DFT results

According to WC, orthorhombic MgSiN2 (No. 33) (remark: doubtful: it includes the strain energy of another functional's geometry) has a formation energy of -1.30 eV per atom.

At the r2SCAN+rVV10 level, YPbPI2 (No. 187) shows a formation energy of -0.76 eV per atom.

According to PET-OMat-S (machine-learned potential), shandite-type Co3In2S2 has a formation energy of -0.36 eV per atom.

According to PBE, NdCo9Si2 (No. 141) has a formation energy of -0.28 eV per atom.

At the PBEsol level, rutile-type TeO2 shows a formation energy of -0.92 eV per atom. In experiments on TeO2 (P43212), the formation enthalpy is -322.7 kJ/mol, or -1.115 eV/atom (298.15 K).

At the PET-OMat-S (machine-learned potential) level, YSc3AlN5 (Cm) shows a formation energy of -1.67 eV per atom.

According to r2SCAN+rVV10, Si4C3Ge (No. 38) (remark: doubtful: it includes the strain energy of another functional's geometry) has a formation energy of 0.16 eV per atom.

According to r2SCAN, ordered PbS0.5Se0.5 (No. 129) (remark: doubtful: it includes the strain energy of another functional's geometry) has a formation energy of -0.67 eV per atom.

At the PBE+D3(BJ) level, Mo3ReS8 (P-6m2) shows a formation energy of -0.85 eV per atom.

According to PBE, SnCd2Se3 (No. 139) has a formation energy of -0.46 eV per atom.

At the PBEsol level, CoMo2 (No. 69) shows a formation energy of 0.04 eV per atom.

At the SCAN level, AuInAs2 (No. 123) (remark: doubtful: it includes the strain energy of another functional's geometry) shows a formation energy of 0.26 eV per atom.

According to PBEsol, CuAl2-type Ta2Ni has a formation energy of -0.24 eV per atom.

At the SevenNet-l3i5 (machine-learned potential) level, Sr4BiNbO8 (No. 12) shows a formation energy of -2.44 eV per atom.

At the PBE level, MoCo2As12 (No. 15) shows a formation energy of -0.13 eV per atom.

According to PET-MAD-S 1.6+D3(BJ) (machine-learned potential), CuSbF2Br2 (No. 31) has a formation energy of -1.28 eV per atom.

According to PBEsol, Ga2Al4NAs5 (No. 156) has a formation energy of -0.30 eV per atom.

At the PET-OMAD-S (machine-learned potential) level, Hf2ZrMoSi4 (Pmmm) shows a formation energy of -0.43 eV per atom.

According to PBE, HfSiO4 (No. 65) has a formation energy of -2.92 eV per atom. Experiment gives HfSiO4 (I41/amd) a formation enthalpy of -2050 kJ/mol (powder, 298 K, drop solution calorimetry).

At the PET-MAD-S 1.6 (machine-learned potential) level, RbYCdN2 (No. 46) shows a formation energy of -0.39 eV per atom.

According to MACE-MPA-0 (machine-learned potential), Li2ScSbS4 (No. 12) has a formation energy of -1.21 eV per atom.

According to PBE+D3(BJ), TaHfSe4 (No. 187) has a formation energy of -0.96 eV per atom.

According to PBEsol, ordered Zr0.5Ti0.5N (No. 123) has a formation energy of -1.88 eV per atom.

According to MACE-MPA-0+D3(BJ) (machine-learned potential), AgNa3O2 (R-3m) has a formation energy of -0.95 eV per atom.